Formula	Space group	Case	Method	Remark	Highest zone-center phonon frequency [cm-1]	lab value
Y5AlAs6	P-6m2	-	PET-MAD-S 1.6+D3(BJ) (machine-learned potential)	without LO-TO splitting	257	-
HfTe2	P-3m1	+2.4% uniaxial strain along [0001]	LDA	without LO-TO splitting	183	-
WN	P63mc	-	r²SCAN	without LO-TO splitting	714	-
ordered AlAs0.5Sb0.5	Pmn21, orthorhombic	-	r²SCAN	without LO-TO splitting	368	-
HfPtSi	F-43m, cubic	-	r²SCAN	without LO-TO splitting	260	-
antifluorite Rb2Se	Fm-3m	+0.8% biaxial strain in the (110) plane	r²SCAN+D3(BJ)-ATM	without LO-TO splitting	104	-
wurtzite InP	P63mc	-	GFN1-xTB (tight binding)	without LO-TO splitting	336	InP (zinc blende (B3), F-43m): highest zone-centre phonon = 306.9 cm⁻¹ (confocal micro-Raman)
Ga2AlSb3	Imm2	-	MACE-MPA-0 (machine-learned potential)	without LO-TO splitting	282	-
hcp Fe	-	biaxially strained by +2.25% in the (10-10) plane, cell otherwise fixed	GGA-PBE	doubtful; without LO-TO splitting	277	-
CoGe	P213, cubic	lattice parameters set to CoSi values	GGA-PBE	without LO-TO splitting	355	-
ordered Cd0.5Zn0.5O	R3m, rhombohedral	(11-20)-plane biaxial strain: +0.5%	PBE+D4	without LO-TO splitting	529	-
As5In6P	P3m1, trigonal	(0001)-plane biaxial strain: -1.2%	r²SCAN	without LO-TO splitting	320	-
ordered Ge0.25Si0.75	P3m1, trigonal	(0001)-plane biaxial strain: +3%	r²SCAN	without LO-TO splitting	474	Ge0.25Si0.75 (diamond-type random alloy, Fd-3m): highest zone-centre phonon = 502 cm⁻¹ (film, 300 K, Raman scattering)
gray tin (Sn)	-	-	WC	without LO-TO splitting	185	Sn (alpha (diamond cubic), Fd-3m): highest zone-centre phonon = 196.7 cm⁻¹ (film, 300 K, Raman mapping)
ordered Sn0.125Si0.875C	Cm, monoclinic	-	PET-OMat-S+D3(BJ) (machine-learned potential)	without LO-TO splitting	929	-
ordered Ta0.5Nb0.5WS4	Pm, monoclinic	-	PET-OMAD-S (machine-learned potential)	without LO-TO splitting	459	-
Al2CaSi2	P-3m1, trigonal	(0001)-plane biaxial strain: +2%	GGA-PBEsol	without LO-TO splitting	367	-
NbO4Y	Cmmm, orthorhombic	-	LDA	without LO-TO splitting	807	NbO4Y (M fergusonite (monoclinic), C2/c): highest zone-centre phonon = 832 cm⁻¹ (Raman-active modes only, Raman spectroscopy)
OSn	Pmn21, orthorhombic	(010)-plane biaxial strain: +1.2%	optB86b-vdW	without LO-TO splitting	476	-
Mg2O4Ti	Fd-3m, cubic	lattice parameters set to Mg2SiO4 values	GGA-PBE	without LO-TO splitting	845	unstrained Mg2O4Ti (alloy, Fd-3m): highest zone-centre phonon = 728 cm⁻¹ (Raman spectroscopy)
CaMgFeH6	F-43m	-	GGA-PBEsol	without LO-TO splitting	1812	-
TiSiC2	P63mc	-4.5% uniaxial strain along [1-100], other dimensions held	GGA-PBE	without LO-TO splitting	818	-
hcp Ru	P63/mmc	-	GFN1-xTB (tight binding)	without LO-TO splitting	199	-
MoSSe	-	sheet, +1.5% biaxial strain in its plane	r²SCAN	without LO-TO splitting	419	-